* Pt3S4Se2 [P-3m1, no. 164], +3% biaxial strain in the (0001) plane: TPSS (remark: doubtful: it includes the strain energy of another functional's geometry) strain energy per atom 38.06 meV per atom
* TiPtSi [F-43m, no. 216], on the lattice of TiNiSi: PBEsol average nearest-neighbor distance ⟨dNN⟩ 2.389 Å, avg. NN distance at the Pt site (8 neighbors) 2.389 Å
* TaWSe4 [C2/m], +3% biaxial strain in the (100) plane: optB88-vdW strain energy per atom 23.68 meV per atom, mean in-plane stress σ∥ (positive = tensile) 5.527 GPa
* ZrTi2N3 [P-3m1, no. 164], P-3m1 order with 17% unlike pairs: optB86b-vdW density of states within about 0.4 eV of the Fermi energy 0.379 states/eV per atom
* hexagonal close-packed Ni, +3% biaxial strain in the (0001) plane, other dimensions held: PBEsol total magnetic moment per atom 0.6 μB/atom [lab value: unstrained Ni (Fm-3m): saturation moment per atom 0.604 μB (extrapolated to 0 K)]
* HfZr2N3 [Immm, no. 71]: PET-OMat-S (machine-learned potential) formation energy from the elements -1.8 eV/atom
* NaGaS2 [P-6m2, no. 187], on the lattice of InGaS2: r²SCAN+rVV10 density of states within about 0.2 eV of the Fermi energy 0.626 states/eV per atom
* Ti2Ga [P63/mmc, no. 194]: MACE-MPA-0 (machine-learned potential) cell volume per atom 16 Å³ per atom [lab value: volume 16.15 Å³/atom (diffraction)]
* cubic SrTiO3, +3% biaxial strain in the (001) plane: GW (G₀W₀@LDA) calculated Eg (direct) 3.562 eV [lab value: unstrained SrTiO3 (perovskite, Pm-3m): smallest direct gap 3.75 eV (ellipsometry)]
* Nb6Co11B5 [C2/m, no. 12]: PBE total magnetic moment per atom 0.4 μB/atom
* LaIr2 [Fd-3m], +2.4% uniaxial strain along [110]: PBEsol cell volume per atom 19 Å³ per atom [lab value: unstrained LaIr2 (Fd-3m): volume 18.92 Å³/atom (diffraction)]
* Ba3CaCr4O12 [P1, no. 1]: r2SCAN total magnetic moment per atom 0.4 μB/atom
* Ca5ZnO6 [P-6m2]: r2SCAN hole conductivity effective mass (directional harmonic mean) 3.552 m0
* 21R-SiC [R3m, no. 160], +1.5% uniaxial strain along [0001]: PBEsol me* 0.51 m0 [lab value: unstrained SiC (α, P63mc): electron mass 0.6 m_e (averaged effective mass)]
* low cristobalite (SiO2), +2.4% uniaxial strain along [100]: PBEsol+D3(BJ) me* 0.55 m0 [lab value: SiO2 (amorphous): electron mass 0.5 m_e (film, tunnelling effective mass, thermally grown thin oxide, Fowler-Nordheim tunnelling)]
* MgLa6In [P4/mmm, no. 123]: PBEsol density of states within about 0.2 eV of the Fermi energy 1.312 states/eV per atom
* Ga4Se3S [P3m1, no. 156]: PBE+D3(BJ) cell volume per atom 24 Å³ per atom
* HgSb3 [Pm-3m]: PBEsol density of states within about 0.2 eV of the Fermi energy 0.674 states/eV per atom
* rock-salt HfN [Fm-3m]: r2SCAN bulk modulus B 292 GPa [lab value: bulk modulus 306 GPa (rock salt, from single-crystal elastic constants)]
* H12CuSnN2O6 [P-1, no. 2]: MS2 total magnetic moment per atom 0.0 μB/atom
* HfSi2N4 [Imma, no. 74], on the lattice of GeSi2N4: GFN1-xTB (tight binding) calculated electronic band gap 0.7 eV
* Ca2OsO4 [Cmce, no. 64]: rSCAN (remark: doubtful: it includes the strain energy of another functional's geometry) formation energy from the elements -2.3 eV/atom
* WTi3Si2Ge2 [Pm, no. 6], -3.6% biaxial strain in the (001) plane, other dimensions held: PBEsol strain energy per atom 46.03 meV per atom, mean in-plane stress σ∥ (positive = tensile) -14.14 GPa
* Ge2ZrSnO6 [R3m, no. 160], +2% biaxial strain in the (10-10) plane, other dimensions held: MACE-MPA-0 (machine-learned potential) strain energy per atom 7.096 meV per atom, mean in-plane stress σ∥ (positive = tensile) 3.691 GPa